DFT results

Al2Ti [Cmmm], uniaxially strained by +1.2% along [100] | MEAM (force field) (remark: without LO-TO splitting) | maximum zone-center phonon frequency (no LO-TO splitting) 373 1/cm
TaW3Si8 [Immm] | PET-OMat-S (machine-learned potential) (remark: without LO-TO splitting) | maximum zone-center phonon frequency (no LO-TO splitting) 411 1/cm
cesium dichloroiodide [R-3m] | DFT-LDA (remark: without LO-TO splitting) | maximum zone-center phonon frequency (no LO-TO splitting) 272 1/cm
ordered Sn0.5Ge0.5C2 [P3m1] | r2SCAN meta-GGA (remark: without LO-TO splitting) | maximum zone-center phonon frequency (no LO-TO splitting) 1151 1/cm
InCuCs2I6 [Fm-3m] | DFT (PBE) (remark: without LO-TO splitting) | maximum zone-center phonon frequency (no LO-TO splitting) 111 1/cm
alpha-GeTe [R3m] | r2SCAN meta-GGA (remark: without LO-TO splitting) | maximum zone-center phonon frequency (no LO-TO splitting) 156 1/cm; vs measured: highest zone-centre phonon 123 cm⁻¹ (Raman)
wurtzite cadmium telluride | DFT (PBEsol) (remark: without LO-TO splitting) | maximum zone-center phonon frequency (no LO-TO splitting) 145 1/cm; vs measured: CdTe (F-43m): highest zone-centre phonon 141 cm⁻¹ (Raman scattering)
Al3As2Sb [I-4m2] | SevenNet-l3i5 (machine-learned potential) (remark: without LO-TO splitting) | maximum zone-center phonon frequency (no LO-TO splitting) 354 1/cm
AlGa2As3 [Imm2], +1.6% equibiaxial strain in (001) | DFT (PBEsol) (remark: without LO-TO splitting) | maximum zone-center phonon frequency (no LO-TO splitting) 346 1/cm
CdPb5Te6 [C2/m], uniaxially strained by +1.5% along [010] | DFT (PBE) (remark: without LO-TO splitting) | maximum zone-center phonon frequency (no LO-TO splitting) 111 1/cm
ordered Hg0.25Cd0.75S0.75Se0.25 [P3m1], using the HgZn3S3Se cell parameters | DFT (PBE) (remark: without LO-TO splitting) | maximum zone-center phonon frequency (no LO-TO splitting) 355 1/cm
NiGe2 [P-3m1] | MACE-MPA-0 (machine-learned potential) (remark: without LO-TO splitting) | maximum zone-center phonon frequency (no LO-TO splitting) 196 1/cm
hexagonal CsMgCl3 [P63/mmc], +0.75% uniaxial strain along [0001] | DFT (PBE) (remark: without LO-TO splitting) | maximum zone-center phonon frequency (no LO-TO splitting) 357 1/cm
Al2NP [P3m1] | PET-OMat-S (machine-learned potential) (remark: without LO-TO splitting) | maximum zone-center phonon frequency (no LO-TO splitting) 626 1/cm
diplatinum silicide [I4/mmm], +3.6% equibiaxial strain in (110) | MACE-MPA-0 (machine-learned potential) (remark: doubtful; without LO-TO splitting) | maximum zone-center phonon frequency (no LO-TO splitting) 286 1/cm
yttrium niobate [Cmmm] | DFT (PBEsol) (remark: without LO-TO splitting) | maximum zone-center phonon frequency (no LO-TO splitting) 784 1/cm; vs measured: YNbO4 (M fergusonite (monoclinic), C2/c): highest zone-centre phonon 832 cm⁻¹ (Raman-active modes only, Raman spectroscopy)